How well do first-principles methods describe rhombohedral AsI3 (R-3)?

Volume. Experiment gives 40.19 Å³/atom (diffraction). Calculations give 39.66 Å³/atom with r2SCAN+D4 and 42.7 Å³/atom with r²SCAN.

Electronic dielectric constant. Experiment gives 3.9 (along c) and 4.8 (in the basal plane). Calculations give 6.08 with r²SCAN.

Cohesive energy. Experiment gives 1.76 eV per atom (heats of formation). Calculations give 1.87 eV/atom with diffusion Monte Carlo on cohesion (with LDA's fixed nodes) and 1.87 eV/atom with r²SCAN.

Static dielectric constant. Experiment gives 5.4 (D0_5, trigonal, at 375 MHz). Calculations give 10.3 with r2SCAN+D4.

Density. Experiment gives 4.73 g/cm³ (hexagonal, 298 K), 4.69 g/cm³ (298 K) and 4.63 g/cm³ (rhombohedral). Calculations give 4.43 g/cm³ with r²SCAN and 4.77 g/cm³ with r2SCAN+D4.

Highest zone-center phonon (calculated without LO-TO splitting). Experiment gives 216 cm⁻¹ (solid-state vibrational spectra). Calculations give 206 cm⁻¹ with r2SCAN+D4.